[r2SCAN meta-GGA] hexagonal Zr3V2Si3C (P63/mcm, hexagonal): volume = 15.0 Å³ per atom
[r2SCAN meta-GGA] tetragonal NaHoIn6 (P4/mmm, tetragonal): volume = 24.5 Å³ per atom
[r2SCAN+rVV10] monoclinic magnesium chlorite (P21, monoclinic): volume = 14.1 Å³ per atom
[r2SCAN meta-GGA] hexagonal CaCdSn (P-62m, hexagonal): volume = 26.5 Å³ per atom
[r2SCAN meta-GGA] rhombohedral ScTiN2 (R-3m, rhombohedral): volume = 10.3 Å³ per atom
[r2SCAN+rVV10] monoclinic Pb3(PO4)2 (C2/c): volume = 13.7 Å³ per atom [expt.: volume = 15.05 Å³/atom (diffraction)]
[r2SCAN meta-GGA] tetragonal MgRh4ZnBi2 (P4/mmm, tetragonal): volume = 16.5 Å³ per atom
[r2SCAN meta-GGA] TlAgTe (P213): volume = 31.3 Å³ per atom [expt.: TlAgTe (Pnma): volume = 27.63 Å³/atom (diffraction)]
[r2SCAN meta-GGA] ABW-type RbAlSiO4: volume = 15.3 Å³ per atom
[r2SCAN meta-GGA] hexagonal Hf2ZnN (P63/mmc, hexagonal): volume = 15.5 Å³ per atom
[r2SCAN+rVV10] rhombohedral NaCu2S2 (R-3m, rhombohedral): volume = 17.7 Å³ per atom
[r2SCAN+rVV10] orthorhombic MgIn2Te3 (Cmcm, orthorhombic): volume = 31.5 Å³ per atom